Calculated properties

In experiments on Rb3Ti3O(PO4)3(P2O7) (Pca21), the band gap is 3.54 eV (orthorhombic, UV-Vis diffuse reflectance). According to HSE06+D3, Rb3Ti3O(PO4)3(P2O7) in Pca21 has a computed E_g^dir of 4.55 eV.
According to MS2, Li3NiCoMnO6 in C2 has a computed E_g^dir of 1.62 eV.
At the B3LYP level, ottemannite Sn2S3 (remark: it relaxed far from the starting structure) shows a computed E_g^dir of 2.34 eV.
Experimentally, Ba3Ta2Se9 (P21/c) has a band gap of 1.6 eV (monoclinic Ba3TM2Se9 type, powder, 298 K, UV-vis diffuse reflectance). According to r2SCAN0, Ba3Ta2Se9 in P21/c (at the r2SCAN+rVV10 geometry) has a computed E_g^dir of 2.78 eV.
At the evGW0 level, tetragonal CsPb2Br5 (at the r2SCAN+rVV10 geometry) shows a computed E_g^dir of 5.20 eV.
According to HSE06, corrected for spin-orbit coupling, 1T-PtS2 (remark: it relaxed far from the starting structure) has a computed E_g^dir of 2.50 eV.
At the HSE06 level, NaBaP3O9 in P212121 shows a computed E_g^dir of 7.38 eV.
When Ba8Sn4S15 (Pca21) is measured, the band gap is 2.31 eV (orthorhombic). At the HSE06+D3 level, Ba8Sn4S15 in Pca21 shows a computed E_g^dir of 2.85 eV.
At the HSE06+D3 level, GaBr3 in P21/c shows a computed E_g^dir of 4.48 eV.
When LaRhO3 (Pnma) is measured, the band gap is 1.6 eV (perovskite, approximate value). At the r2SCAN0 level, orthorhombic LaRhO3 shows a computed E_g^dir of 3.22 eV.
At the G0W0 from PBE level, hexagonal perovskite Ba5Ta4O15 (at the r2SCAN geometry) shows a computed E_g^dir of 4.95 eV.
Measurements on BeAl2O4 (Pnma) find a band gap of 9.0 eV (chrysoberyl, single crystal). According to G0W0 from r2SCAN, olivine-type BeAl2O4 (at the r2SCAN geometry) has a computed E_g^dir of 9.98 eV.
According to PBE0, α-Mn2SiO4 has a computed E_g^dir of 4.52 eV.
As measured, AgBiP2S6 (P-1) has a band gap of 1.7 eV (powder, 295 K, diffuse reflectance). At the G0W0 from HSE06 level, AgBiP2S6 in P-1 (on the r2SCAN+rVV10 structure) shows a computed E_g^dir of 2.47 eV.
According to r2SCAN0, Bi2I4O13 in P212121 has a computed E_g^dir of 5.72 eV.
At the PBE0 level, pyrite-type MnSe2 in Pa-3 (on the r2SCAN structure) shows a computed E_g^dir of 2.55 eV.
According to mTASK, LiFePO4 in Pnma (on the r2SCAN+U structure) has a computed E_g^dir of 2.45 eV.
In experiments on K2EuGeSe5 (P21/c), the band gap is 1.84 eV (monoclinic). At the HSE06 level, K2EuGeSe5 in P21/c (on the r2SCAN+rVV10 structure) shows a computed E_g^dir of 1.66 eV.
At the HSE06, corrected for spin-orbit coupling level, orthorhombic Cd2SnO4 shows a computed E_g^dir of 2.11 eV.
According to revPBE, alpha-Na2B4O7 has a computed E_g^dir of 4.78 eV.
Experimentally, Sb5O7I (P21/c) has an optical gap of 3.3 eV (2MC, single crystal, 298 K, optical absorption edge). According to G0W0 from HSE06, alpha-Sb5O7I (at the r2SCAN+rVV10 geometry) has a computed E_g^dir of 4.52 eV.
At the G0W0 from r2SCAN level, CsSnI3 in Pnma (at the r2SCAN+rVV10 geometry) (remark: it relaxed far from the starting structure) shows a computed E_g^dir of 1.53 eV.
At the PBE0 level, CsCdAuS2 in Cmme (on the r2SCAN+rVV10 structure) shows a computed E_g^dir of 3.99 eV.
In experiments on GeSe (Pnma), the smallest direct gap is 1.21 eV (orthorhombic layered, 300 K, photoreflectance). According to MS2, orthorhombic GeSe has a computed E_g^dir of 0.87 eV.